{"compound": "NaLi3Sr2S4", "space_group": "Cm", "method": "r2SCAN", "formation enthalpy [eV per atom]": -1.83}
{"compound": "Hf2Ti3NbN6", "space_group": "P-6m2", "method": "PBEsol", "incompressibility [GPa]": 291}
{"compound": "AlGaCu₂O₄", "space_group": "Pnnm", "method": "r2SCAN", "length of lattice vector a [Å]": 5.043, "b-axis length [Å]": 11.36, "c-axis lattice parameter [Å]": 2.903, "D_calc [g/cm³]": 5.746, "mean nearest-neighbor separation [Å]": 1.876}
{"compound": "InAl2N3", "space_group": "I-4m2", "system": "-0.5% biaxial strain in the (001) plane", "method": "PBEsol on HSE06 bands + spin-orbit coupling", "mean mobility of electrons over crystal directions at 300 K [cm2/V·s]": 736.6, "average electron mobility in the strained plane at 300 K [cm2/V·s]": 693.7, "μ_e at 300 K (⊥ strained plane) [cm2/V·s]": 822.5, "μ_p at 300 K (isotropic average) [cm2/V·s]": 21.59, "average μ_h in the strain plane at 300 K [cm2/V·s]": 23.06, "μ_h,⊥ (⊥ to strained plane, T = 300 K) [cm2/V·s]": 18.64}
{"compound": "PtTe₅", "space_group": "P2/m", "method": "PET-OMat-S (machine-learned potential)", "polycrystalline shear modulus in the Voigt-Reuss-Hill approximation [GPa]": 20.45, "E_VRH [GPa]": 49.67, "ν (Hill average)": 0.214, "longitudinal sound speed in the polycrystalline material [km/s]": 2.713, "shear sound speed (polycrystalline) [km/s]": 1.636, "Debye temperature from elastic constants [K]": 173.0}
{"compound": "WCoN₂", "space_group": "P6₃mc", "method": "MS-PBEl", "remark": "not the ground state", "DOS within ~0.2 eV of E_F [states/eV per atom]": 0.260, "spin polarization P close to the Fermi level [%]": -30.30, "max. atomic spin moment m_s [Bohr magnetons]": 2.283}
{"compound": "GaLi₃Ca₂", "space_group": "Cm", "method": "HSE06", "average volume per atom [Å3/atom]": 25.2}
{"compound": "Ti3N4", "space_group": "Pnma", "method": "PET-OMat-S (machine-learned potential)", "formation enthalpy [eV per atom]": -1.39}
{"compound": "Hf2SSeTe2", "space_group": "P3m1", "method": "rVV10", "remark": "without LO-TO splitting", "highest Γ-point phonon frequency [1/cm]": 266}
{"compound": "ZrHf₂Se₄S₂", "space_group": "Cm", "method": "PET-MAD-S 1.6 (machine-learned potential)", "polycrystalline shear modulus in the Voigt-Reuss-Hill approximation [GPa]": 29.76, "E_VRH [GPa]": 72.89, "ω_max(Γ) of the simulation cell [1/cm]": 351.8, "Hf₂ZrS₆–Hf₂ZrSe₆ mixing energy (Cm endmembers as reference) [meV atom⁻¹]": 2.740, "ν (Hill average)": 0.225, "longitudinal sound speed in the polycrystalline material [km/s]": 3.686}
{"compound": "MnCo4Ga3", "space_group": "R-3m", "system": "-3.6% biaxial strain in the (0001) plane", "method": "PBEsol", "lowest ω_opt(Γ) (< 0 if imaginary) [1/cm]": 150.9}
{"compound": "L12 CrNi3", "space_group": "Pm-3m", "method": "PBEsol+DMFT", "highest long-lived on-site d-electron moment in the paramagnetic (PM) phase [Bohr magnetons]": 2.735, "maximum equal-time d-shell moment [Bohr magnetons]": 3.223}
{"compound": "Ge₄F₄I₃Br", "space_group": "Cm", "method": "DD-r2SCANH", "computed energy gap [eV]": 3.94}
{"compound": "IrScSi₃", "space_group": "I4mm", "method": "optB86b-vdW+U", "computed energy gap [eV]": 0.00}
{"compound": "GaAlS₂", "space_group": "Cm", "method": "HSE06+D3(BJ)", "lowest ω_opt(Γ) (< 0 if imaginary) [1/cm]": 71.35}
{"compound": "BaPtBiO6", "space_group": "P312", "system": "-0.5% uniaxial strain along [11-20]", "method": "AM05", "DOS within ~0.2 eV of E_F [states/eV per atom]": 0.870}
{"compound": "Hf₂Pb₃O₇", "space_group": "I4/mmm", "method": "HSE06", "formation enthalpy [eV per atom]": -2.22}
{"compound": "GeSi₇", "space_group": "Amm2", "method": "PBEsol", "average volume per atom [Å3/atom]": 20.4}
{"compound": "NaLuBi2O6", "space_group": "R3", "method": "SevenNet-0 (machine-learned potential)", "average volume per atom [Å3/atom]": 15.1}
{"compound": "Ag2Zn3Al3", "space_group": "R32", "method": "r2SCAN", "remark": "doubtful", "DOS within ~0.2 eV of E_F [states/eV per atom]": 0.173}
{"compound": "AgPt5", "space_group": "P4/mmm", "method": "PBEsol", "phonon-limited in-plane resistivity ρ_ab at 300 K [uOhm cm]": 12.22, "c-axis electron-phonon resistivity at 300 K [uOhm cm]": 21.66, "electron-phonon coupling parameter": 0.471, "electron mean free path (EMFP) at 300 K [nm]": 6.040}
{"compound": "CoFeVSi", "space_group": "F4̄3m", "method": "RPA@PBEsol", "remark": "doubtful: it includes the strain energy of another functional's geometry", "formation enthalpy [eV per atom]": -0.38}
{"compound": "TlKRb₂Br₄", "space_group": "P2/m", "method": "N12", "lowest ω_opt(Γ) (< 0 if imaginary) [1/cm]": 30.83, "average high-frequency dielectric constant": 2.856, "zero-frequency electronic refractive index (directional average)": 1.690}
{"compound": "magnesium telluride (MgTe)", "space_group": "P4₂/mnm", "method": "GW (G0W0 from r2SCAN)", "computed minimum vertical band gap [eV]": 4.084, "experiment": "MgTe (F-43m): band gap 3.67 eV (2 K)"}
{"compound": "YRe2Ga2C", "space_group": "P4/mmm", "method": "r2SCAN", "lowest ω_opt(Γ) (< 0 if imaginary) [1/cm]": 90.58}
{"compound": "PtZnLa₂O₆", "space_group": "R3̄", "method": "HSE06", "average volume per atom [Å3/atom]": 12.5}
{"compound": "Cd₂OSe", "space_group": "Pnma", "method": "r2SCAN", "lowest ω_opt(Γ) (< 0 if imaginary) [1/cm]": 23.70}
{"compound": "Bi₄AuAg₃Sr₄", "space_group": "Cm", "method": "r2SCAN", "DOS within ~0.4 eV of E_F [states/eV per atom]": 0.053, "SrAuBi–SrAgBi mixing energy (P63mc endmembers as reference) [meV atom⁻¹]": 1.779}
{"compound": "Rh₃Zr₂Y", "space_group": "P4/mmm", "method": "r2SCAN", "DOS within ~0.4 eV of E_F [states/eV per atom]": 0.770}
{"compound": "Ga₄NP₂Sb", "space_group": "P3m1", "method": "HISS", "incompressibility [GPa]": 92}
{"compound": "LiGeAs", "space_group": "R3̄m", "system": "on the lattice of LiSnAs", "method": "r2SCAN+rVV10", "lowest ω_opt(Γ) (< 0 if imaginary) [1/cm]": 31.29}
{"compound": "Zr3IrRh2Zn3", "space_group": "P-62m", "method": "HSE06", "formation enthalpy [eV per atom]": -0.72}